* Tl2LiIrCl6 (thallium lithium iridium chloride) (space group I4/m, No. 87): SG4 heat of formation -0.88 eV per atom
* BaTiWO6 (space group P312): HSE06 computed smallest direct gap 4.794 eV, directionally averaged hole effective mass (harmonic mean) 1.034 m0, arithmetic mean of the Voigt and Reuss shear moduli 39.16 GPa, Young's modulus E in the Hill approximation 103.8 GPa, elastic constant C11 222.0 GPa, elastic constant C12 115.8 GPa
* intermetallic V2FeW (space group P4/mmm, No. 123): HISS mean atomic volume 13.0 Å³ per atom
* intermetallic Mg3Pt2Au (space group P4/mmm, No. 123): PBEsol elastic constant C33 140.7 GPa, elastic constant C44 76.41 GPa, polycrystalline Poisson's ratio ν (Hill average) 0.310, polycrystalline P-wave velocity 4.054 km s⁻¹, isotropic aggregate VS 2.127 km s⁻¹, Debye temperature from elastic constants 281.3 K
* intermetallic Hf2NiAg (space group Fm-3m, No. 225): PET-OMat-S (machine-learned potential) mean atomic volume 17.9 Å³ per atom
* Cd4MgS4Se (space group R3m, No. 160), +2.4% biaxial strain parallel to (11-20), zero out-of-plane strain: PBEsol (remark: doubtful) mean electronic dielectric constant ε∞ 6.257, long-wavelength index of refraction (isotropic average) 2.502
* Ca2CdC3N6 (space group C2/m): HSE06 (remark: doubtful: it includes the strain energy of another functional's geometry) formation energy referenced to the R-3m phases of CdCN2 and CaCN2 1.013 meV/atom
* LiCaBr3 (lithium calcium bromide) (space group R3c, No. 161): r2SCAN mass density 3.399 g/cm^3, mean nearest-neighbour (NN) spacing 2.719 Å, unit-cell edge length a 7.071 Å, unit cell dimension c 19.41 Å, average distance between Br and its 4 nearest neighbours 2.847 Å
* intermetallic Ti2CuPd5 (space group I4/mmm, No. 139), biaxial ε∥ = -1.2%, (001) plane: EAM (force field) minimum optical phonon frequency ω_min at the Γ point (imaginary modes negative) 49.63 cm⁻¹
* Ba3Sc2Cu2O5S2 (space group I4/mmm, No. 139), uniaxially strained by -2.25% along [001]: r2SCAN unit-cell edge length a 4.160 Å, unit cell dimension c 26.64 Å, mass density 5.570 g/cm^3, mean nearest-neighbour (NN) spacing 2.307 Å, shortest Sc–X distance (X in the first shell) 1.971 Å, d_max from Sc to its first coordination shell 2.096 Å; vs lab value: unstrained Ba3Sc2Cu2O5S2 (I4/mmm): a = 4.146 Å (powder XRD)
* SnSi3 (tin silicide) (space group Cmcm, No. 63), biaxial ε∥ = -1.5%, (100) plane: TASK DOS within ~0.2 eV of EF 0.155 states/eV per atom
* Be2Zn2SeTe3 (space group Cm, No. 8): PET-MAD-S 1.6 (machine-learned potential) (remark: without LO-TO splitting) highest optical phonon frequency at Γ 484 cm⁻¹
* Sc2PSb (space group P4/mmm, No. 123): PBEsol (remark: without LO-TO splitting) highest optical phonon frequency at Γ 296 cm⁻¹
* Ta2NbW3C4 (tantalum niobium tungsten carbide) (space group Pm, No. 6): r2SCAN heat of formation -0.38 eV per atom
* Ga3Al2P2Sb3 (space group R3m, No. 160), biaxial ε∥ = +0.5%, (0001) plane: PET-OMAD-S (machine-learned potential) strain energy 0.489 meV/atom, mean in-plane stress (negative in compression) 0.632 GPa
* GaAl3As4 (gallium aluminum arsenide) (space group P-3m1, No. 164): GFN1-xTB (tight binding) (remark: doubtful: it relaxed to a cell whose proportions differ from the given one's by over 8%; without LO-TO splitting) highest optical phonon frequency at Γ 268 cm⁻¹
* Rb5NaO2Te (space group P4/mmm, No. 123): HSE06 mass density 3.144 g/cm^3, mean nearest-neighbour (NN) spacing 2.734 Å, unit-cell edge length a 5.566 Å, unit cell dimension c 10.40 Å, avg. NN distance at the Na site (2 neighbors) 2.162 Å
* NbRu3Si2 (niobium ruthenium silicide) (space group P4/mmm, No. 123): TPSS heat of formation -0.59 eV per atom
* BeSnPAs (space group I2_12_12_1, No. 24): r2SCAN average electron effective mass 0.32 m0
* L12-ordered Ni3Co: r2SCAN (remark: without LO-TO splitting) highest optical phonon frequency at Γ 293 cm⁻¹
* VMoSi2 (space group Pmm2): WC DOS within ~0.2 eV of EF 0.663 states/eV per atom, average Fermi velocity 3.797 10⁵ m/s
* zircon-type scandium vanadate: r2SCAN mean atomic volume 11.8 Å³ per atom; vs lab value: volume = 11.79 Å³/atom (296 K, diffraction)
* HfZrCu (space group P4/mmm): BEEF-vdW computed E_gap 0.00 eV
* AlNbO4 (aluminum niobate) (space group I4_1md, No. 109): PBEsol (remark: without LO-TO splitting) highest optical phonon frequency at Γ 847 cm⁻¹